Simulation summary

Task: estimate the LDA result for the (11-20) surface of Al5PAs3Sb in R3m (6.0 Å film).
Answer: surface formation energy 0.87 J/m2

Task: estimate the PBEsol result for a (110)-oriented surface of zinc blende aluminum phosphide (3.9 Å thick).
Answer: average nearest-neighbor distance 2.292 Å, extent of the slab's atomic coordinates along the surface normal 2.306 Å and shortest interatomic distance 2.292 Å

Task: estimate the PW91 result for L12 PdPt$_{3}$.
Answer: near-Fermi-level density of states (DOS, window half-width ≈ 0.2 eV) 1.810 states/eV per atom and mean Fermi velocity ⟨v$_{F}$⟩ 3.093 10⁵ m/s

Task: estimate the PBEsol result for SnC$_{2}$SiO$_{8}$ in Imm2.
Answer: average electronic part of the relative permittivity 3.153 and n$_{∞}$ (orientational average) 1.776

Q: What does LDA give for a (100) film of Ta3B2 (about 9 Å thick, with V for the outermost Ta)?
A: The work function Φ is 4.18 eV.

Q: What does PBE0@PBE give for chalcopyrite lithium gallium telluride in I-42d?
A: The calculated maximum bandgap in the neighbourhood of the Fermi energy is 3.120 eV and the calculated HOMO-LUMO gap is 3.120 eV.
In experiments on it, the band gap is 2.41 eV.

Task: estimate the HSE06@PBE result for a 2D sheet of WSSe in Cm (layer count 1).
Answer: EA 3.31 eV

Task: estimate the PBE result for B$_{6}$PN$_{5}$ in P31m.
Answer: electron effective mass 0.42 mₑ

Q: What does optB88-vdW give for CuSe in P4/nmm?
A: The near-Fermi-level density of states (DOS, window half-width ≈ 0.4 eV) is 0.673 states/eV per atom.

Q: What does PBEsol give for C at the N position ($\mathrm{C_{N}}$) in wurtzite gallium nitride in P6$_{3}$mc ((0001)-oriented, in-plane biaxial strain of -0.75%, 1 of 18 sites doped)?
A: The length of lattice vector a is 3.159 Å, the lattice constant c is 5.234 Å, the mean dopant–neighbour distance over the 4 closest atoms is 1.944 Å and the relative variation of the volume per atom is 0.535 %.

Task: estimate the PET-OMAD-S (machine-learned potential) result for InGaTeSe in Ima2 (remark: doubtful: the cell and its end members may not have kept one structure).
Answer: enthalpy of mixing ΔH$_{mix}$ from the I4/mcm end members InGaSe$_{2}$ and InGaTe$_{2}$ 12.01 meV atom⁻¹

Q: What does LAK give for a 2D sheet of beta-gallium selenide in P6$_{3}$/mmc (4-layer slab)?
A: The EA is 3.73 eV.
Measurements on GaSe (phase not stated) find an electron affinity of 3.35 eV.

Task: estimate the PBE+D3(BJ) result for a 2D sheet of Fe$_{2}$SSe in P4mm (layer count 1) (remark: doubtful).
Answer: cleavage energy E$_{cl}$ 0.50 J/m2

Q: What does PBE give for inverse perovskite Sr$_{3}$NSb?
A: The length of lattice vector a is 5.215 Å.
Experiment gives it a = 5.173 Å (Guinier powder XRD).

Q: What does PBE give for the (001) surface of Pd2GeSi in P21 (5.4 Å film)?
A: The average nearest-neighbor distance is 2.416 Å, the extent of the slab's atomic coordinates along the surface normal is 4.020 Å and the shortest interatomic distance is 2.364 Å.

Q: What does PBEsol give for Sn at the P position ($\mathrm{Sn_{P}}$) in niobium phosphide in I4$_{1}$md (1-in-18 replacement)?
A: The substitution energy is 3.30 eV.

Q: What does HSE06@PBE give for the (110) surface of GeSiO4 in I41md (4.4 Å film)?
A: The calculated electronic band gap is 4.82 eV.

Task: estimate the r2SCAN result for a 2D sheet of Y$_{6}$I$_{5}$Cl.
Answer: near-Fermi-level density of states (DOS, window half-width ≈ 0.4 eV) 1.101 states/eV per atom

Q: What does rev-vdW-DF2 give for a (010)-oriented surface of InGa$_{2}$N$_{3}$ in Imm2 (5.0 Å thick)?
A: The calculated electronic band gap is 0.96 eV.

Q: What does SevenNet-0 (machine-learned potential) give for AuAg in P-6m2?
A: The cell volume per atom is 18.1 Å^3/atom.

Task: estimate the PBE+D3(BJ) result for a 2D sheet of CdI2-type hafnium disulfide (4-layer slab).
Answer: EA 5.24 eV

Q: What does PBEsol give for a (010)-oriented surface of pyrite-type palladium diselenide (12.5 Å thick)?
A: The near-Fermi-level density of states (DOS, window half-width ≈ 0.2 eV) is 0.460 states/eV per atom.

Task: estimate the PET-OMat-S (machine-learned potential) result for a (100)-oriented surface of HfZr$_{3}$N$_{4}$ in Imm2 (7.9 Å thick).
Answer: surface formation energy 1.95 J/m2

Task: estimate the LDA result for a (001)-oriented surface of lithium aluminate in P4$_{1}$2$_{1}$2 (7.8 Å thick).
Answer: EA 2.86 eV

Q: What does RPBE give for HfZrFe$_{4}$ in P-6m2?
A: The near-Fermi-level density of states (DOS, window half-width ≈ 0.4 eV) is 0.901 states/eV per atom, the spin polarisation of the electronic states near the Fermi level is -9.57 % and the largest atomic spin magnetic moment is 1.776 Bohr magnetons.

Q: What does SevenNet-l3i5 (machine-learned potential) give for MgCd$_{2}$ZnHg$_{2}$O$_{6}$ in Cm?
A: The bulk modulus B is 95 GPa.

Q: What does r2SCAN give for Cu$_{3}$SbSe$_{4}$ in Fmm2?
A: The cell volume per atom is 22.7 Å^3/atom.
In experiments on Cu3SbSe4 (I-42m), the volume is 22.59 Å³/atom (diffraction).

Task: estimate the PBEsol result for a (10-10)-oriented surface of CoPd in R-3m (5.3 Å thick).
Answer: near-Fermi-level density of states (DOS, window half-width ≈ 0.2 eV) 1.174 states/eV per atom, spin polarisation of the electronic states near the Fermi level -70.86 % and largest atomic spin magnetic moment 2.052 Bohr magnetons

Task: estimate the LDA result for a 2D sheet of epsilon-indium monoselenide (3-layer slab).
Answer: E$_{vac}$ − E$_{VBM}$ 5.70 eV

Q: What does rVV10 give for Cu at the Ge position ($\mathrm{Cu_{Ge}}$) (site 1 of 2) in SnGe$_{2}$Sb$_{2}$Te$_{6}$ in Cm (1-in-6 replacement)?
A: The substitution energy is 0.37 eV.

Task: estimate the rigid-ion Morse (force field) result for the (001) surface of rock-salt MnO in Fm-3m (11.1 Å film) (remark: not the ground state).
Answer: surface formation energy 0.96 J/m2

Task: estimate the HSE06@PBE result for a (11-20)-oriented surface of alumina in R3m (6.0 Å thick).
Answer: calculated smallest direct gap 5.841 eV
Experiment gives bulk Al2O3 (α (sapphire), R-3c) a band gap of 8.8 eV.